Simulation summary

crystal & space group & case & functional & remark & result & expt. \\
\hline
Nb₃CoBi & #11 & - & PET-OMat-S (machine-learned potential) & - & bulk modulus 125 GPa & - \\
ordered InP₀.₅As₀.₅ & #123 & - & PET-MAD-S 1.6 (machine-learned potential) & - & lowest optical phonon at the zone centre (negative if imaginary) 49.19 cm⁻¹ & - \\
AgTeS₂ & #31 & pressurized to 2 GPa & GGA-PBEsol & - & calculated band gap 0.0 eV & - \\
Ti₃Co₅Al₂ & #123 & - & GGA-PBEsol & - & formation energy -0.5 eV/atom & - \\
TiVMn₄ & #164 & - & GGA-PBEsol & - & lowest optical phonon at the zone centre (negative if imaginary) 118.3 cm⁻¹ & - \\
Si₅Te₆ & #12 & - & HSE & doubtful: it includes the strain energy of another functional's geometry & formation energy 0.2 eV/atom & - \\
TiGaF6 & R-3 & - & SevenNet-0 (machine-learned potential) & - & volume 14 Å³/atom & - \\
ilmenite-type CaSnO₃ & - & -4.5% biaxial strain parallel to (0001) & HSE & - & strain normal to the (0001) plane 4.084 % & - \\
Hf₃TaFe₄ & #123 & - & r²SCAN & - & density of states within about 0.2 eV of the Fermi level 0.460 states/eV per atom; spin polarisation near the Fermi level 56.22 %; largest spin moment on one atom 1.227 μB; orbital moment of the most magnetic element 0.012 μB & - \\
V2TaNbO8 & Cmm2 & no spin & DFT-LDA & doubtful: it includes the strain energy of another functional's geometry & energy relative to the ferromagnetic start 43.72 meV per V atom & - \\
C₁₀H₄Br₄N₂ & #9 & pressurized to 4 GPa & rVV10 & doubtful & hole mass (harmonic mean over directions) 4.869 m_e & - \\
ordered Zr₀.₅Ti₀.₅O₂ & #47 & - & r²SCAN & - & hole mass (harmonic mean over directions) 2.207 m_e & - \\
C₁₀H₇F₂N₃O & #2 & - & r2SCAN+rVV10 & - & volume 10 Å³/atom & volume 10.66 Å³/atom (294 K, diffraction) \\
Fe₂InS₂ & #139 & - & AM05 & - & density of states within about 0.2 eV of the Fermi level 0.300 states/eV per atom & - \\
CH₄ & #217 & - & vdW-DF & - & mean electron effective mass 0.67 m_e & - \\
MgFe2O4 & Imma & - & HSE & - & bulk modulus 187 GPa & MgFe2O4 (alloy, Fd-3m): bulk modulus 176.3 GPa (ultrasonics at 300 MPa) \\
rock-salt AlN & - & - & MN12-L & - & hole mass (harmonic mean over directions) 0.672 m_e & - \\
RbLaS2 & R-3m & - & GW (G0W0 from PBEsol) & - & calculated band gap 3.7 eV & RbLaS2 (R-3m): band gap 3.84 eV (doped, band edge in photoluminescence excitation) \\
Sn₂Se₃ & #166 & - & rVV10 & - & lowest optical phonon at the zone centre (negative if imaginary) 44.23 cm⁻¹ & - \\
BaLaFeTaO₆ & #82 & - & WC & - & density of states within about 0.2 eV of the Fermi level 0.419 states/eV per atom; spin polarisation near the Fermi level -100 %; largest spin moment on one atom 3.503 μB & - \\
CV₂ & #60 & - & r²SCAN & doubtful: two programs disagree under PBEsol & reflectance at 589 nm 57.42 %; extinction coefficient at 589 nm 3.560 & - \\
CaLa2Ni4Ga2 & C2/m & - & r²SCAN & - & density of states within about 0.2 eV of the Fermi level 0.595 states/eV per atom & - \\
A15 V₃Si & - & under +0.75% shear between [110] and [001] & PBEsol+DMFT & - & largest lasting moment of a d shell in the paramagnet 0.296 μB; largest instantaneous moment of a d shell 1.874 μB; mass enhancement of the quasiparticles 1.300 & - \\
CuAuInAlTe₄ & #82 & -0.8% biaxial strain parallel to (110) & r2SCAN+rVV10+SOC & - & energy relative to the unstrained cell 1.115 meV/atom; mean in-plane stress, positive in tension -0.756 GPa & - \\
Mn₂CoPt₂Ni₃ & #38 & - & PET-OMat-S (machine-learned potential) & - & bulk modulus 155 GPa & - \\
21R-SiC & R3m & +4.5% shear strain between [1-100] and [0001] & r2SCAN+D4 & - & calculated smallest direct gap 3.234 eV & unstrained SiC (3C, F-43m): smallest direct gap 6.0 eV (298 K) \\
A15 Ta₃Sn & - & +2% equibiaxial strain in (110), other strain components zero & r²SCAN & - & density of states within about 0.2 eV of the Fermi level 1.032 states/eV per atom; energy relative to the unstrained cell 17.64 meV/atom; mean in-plane stress, positive in tension 7.322 GPa & - \\
AuInSn & #99 & pressurized to 4 GPa & r²SCAN & - & volume 22 Å³/atom & - \\
Au₅In & #123 & - & r²SCAN & - & formation energy -0.1 eV/atom & - \\
CoNiInSb & #51 & +3% biaxial strain parallel to (100) & GGA-PBEsol & - & longest distance from Ni to its first shell of neighbours 2.658 Å; strain normal to the (100) plane -2.638 % & - \\
Y₂PbC & #194 & - & r²SCAN & - & bulk modulus 80 GPa & - \\
C₄H₁₀F₄GeS₂ & #14 & pressurized to 6 GPa & SevenNet-0+D3(BJ) (machine-learned potential) & - & volume 8 Å³/atom & C4H10F4GeS2 (P21/c) at ambient pressure: volume 10.28 Å³/atom (120 K, diffraction) \\